Simulation summary

| compound | space group | system | functional | volume [Å³ per atom] | observed |
|---|---|---|---|---|---|
| germanium (Ge) | P4_2/mnm, No. 136 | - | PBEsol | 25.9 | Ge (Fd-3m): volume = 22.63 Å³/atom (diffraction) |
| Ac2Br2SSe | P-4m2, No. 115 | - | PBEsol+SOC | 31.8 | - |
| lanthanum cobalt germanide LaCo2Ge2 | I4/mmm, No. 139 | - | HSE06 | 16.8 | - |
| Sc2PbSnO6 | R3 | +2% biaxial strain in the (0001) plane | r²SCAN | 13.3 | - |
| Heusler Co2GaTa | - | - | r²SCAN | 12.9 | volume = 12.99 Å³/atom (diffraction) |
| TaNb2Mo2Rh | I4mm | at 8 GPa | N12 | 15.7 | - |
| intermetallic RhCu7 | P4/mmm, No. 123 | - | PET-OMAD-S (machine-learned potential) | 11.6 | - |
| bismite (bismuth sesquioxide) | - | external pressure of 5 GPa | PET-OMat-S (machine-learned potential) | 15.9 | Bi2O3 (P21/c) at ambient pressure: volume = 16.47 Å³/atom (diffraction) |
| C38-type manganese aluminum germanide | - | uniaxially strained by +1% along [001] | SevenNet-0 (machine-learned potential) | 15.1 | unstrained MnAlGe (P4/nmm): volume = 15.15 Å³/atom (diffraction) |
| scandium lutetium indium sulfide Sc6Lu2InS3 | C2/m, No. 12 | - | r²SCAN | 22.1 | - |
| niobium aluminum carbide Nb2AlC | R-3m, No. 166 | - | PBEsol | 14.6 | - |
| Ce2N2Se | P-3m1 | -3% biaxial strain in the (0001) plane | r2SCAN+rVV10+SOC | 17.8 | - |